First-principles data

We ran PBE0 on chalcopyrite GaAgS2 (I-42d, No. 122) (remark: without LO-TO splitting) and found that its highest zone-center phonon frequency is 364 cm-1. In experiments on it, the highest zone-centre phonon is 368.3 cm⁻¹ (E(TO) mode). When WNiO4 (P2/c, No. 13) is calculated with PBE+U, the formation energy is -1.91 eV/atom. Experimentally, it has a formation enthalpy of -1128 kJ/mol (298 K). We ran revPBE on Al3Pd2Sm (P6/mmm, No. 191) and found that its formation energy is -0.84 eV/atom. When C15 Zn2Zr is calculated with hybrid DFT (HSE06), the volume is 16.9 Å³/atom. When it is measured, the volume is 16.86 Å³/atom (diffraction). When cassiterite (SnO2) is calculated with BLYP, the highest phonon at Γ with LO-TO splitting is 681 cm⁻¹. When MnP-type PtSi is calculated with r²SCAN+rVV10, the cohesive energy is 6.15 eV per atom. When Nb2K3AsSe11 (Cc, No. 9) is calculated with DFT (r2SCAN), the theoretical least direct gap is 1.51 eV. When CsCl-type CdTm is calculated with r²SCAN+rVV10, the longitudinal speed of sound is 3.45 km/s, the transverse speed of sound is 1.88 km/s and the Debye temperature is 210 K. When orthorhombic EuF3 is calculated with rVV10, the lattice constant a is 6.700 Å, the lattice constant b is 7.089 Å and the lattice constant c is 4.403 Å. When it is measured, a = 6.616, b = 7.013, c = 4.392 Å (diffraction, on the paper's own axes). We ran hybrid DFT (HSE06) on InPS4 (I-4, No. 82) and found that its theoretical band gap is 3.58 eV. In the lab, it shows a band gap of 3.44 eV. When CuN3 (I41/a) is calculated with BLYP, the electronic permittivity is 1.75. When YRh2 (Fd-3m) is calculated with HSE06+D3, the lattice constant a is 7.363 Å. As measured, it has a = 7.488 Å (C15 Cu2Mg type). When Os2RbO6 (Fd-3m, No. 227) is calculated with optB86b-vdW, the spin moment of Os is 0.00 μB. When YAG (Y3Al5O12) (Ia-3d) (on the r2SCAN structure) is calculated with G0W0@r²SCAN, the theoretical band gap is 7.42 eV. Experimentally, it has a band gap of 6.5 eV (garnet, 298 K). When monoclinic Cu2GeS3 (Cc) is calculated with vdW-DF2, the lattice constant a is 6.710 Å, the lattice constant b is 11.702 Å, the lattice constant c is 6.765 Å and the cell angle β is 109.12 degrees. In experiments on Cu2GeS3 (Cc), a = 5.3 Å (on the paper's own axes). We ran r²SCAN+D4 on NbSe3 (P21/m, No. 11) and found that its isotropic shear modulus is 24.7 GPa, its isotropic Young's modulus is 61.7 GPa, its isotropic Poisson's ratio is 0.247, its elastic constant C11 is 48.4 GPa, its elastic constant C12 is 15.6 GPa and its elastic constant C13 is 22.6 GPa. In the lab, it shows a Young's modulus of 250 GPa (298 K, along chain axis, vibrating reed). We ran vdW-DF-cx on wulfenite (MoPbO4) and found that its bulk modulus is 74 GPa. Measurements on it find a bulk modulus of 72 GPa. When Ni2YB2C (I4/mmm, No. 139) is calculated with r²SCANh, the elastic constant C33 is 274 GPa, the elastic constant C44 is 69.2 GPa and the elastic constant C66 is 128 GPa. In experiments on it, the C33 is 256.1 GPa (77 K, ultrasonic phase method), the C44 is 64.4 GPa (single crystal, 300 K, resonant ultrasound spectroscopy) and the C66 is 140 GPa (77 K, ultrasonic phase method). We ran DD-RSH-CAM with spin-orbit coupling on Ag2KPS4 (I-42m, No. 121) (at the r²SCAN equilibrium geometry) and found that its theoretical band gap is 2.95 eV. Measurements on it find an optical gap of 2.92 eV (at an unstated temperature, from a Tauc plot). When AlOCl (Pmmn, No. 59) is calculated with DFT-LDA, the lattice constant a is 3.112 Å, the lattice constant b is 3.597 Å and the lattice constant c is 7.640 Å. In experiments on AlOCl (Pmmn), a = 3.61, b = 3.62, c = 7.67 Å (diffraction, on the paper's own axes). When stannite ZnCu2GeSe4 (I-42m, No. 121) is calculated with r²SCAN0, the theoretical least direct gap is 1.81 eV. In experiments on ZnCu2GeSe4 (I-4), the band gap is 1.38 eV (powder, diffuse reflectance). We ran revPBE+D3 on Ga3SmK3B12S12I (P6322, No. 182) and found that its lattice constant a is 12.712 Å and its lattice constant c is 9.262 Å. Experiment gives it a = 12.921, c = 9.318 Å (293 K, diffraction). When Li2GeO3 (Cmc21, No. 36) is calculated with AM05 (remark: without LO-TO splitting), the highest zone-center phonon frequency is 791 cm-1. When ThO2 (Fm-3m) is calculated with vdW-DF2, the volume is 15.7 Å³/atom. In experiments on it, the volume is 14.63 Å³/atom (diffraction).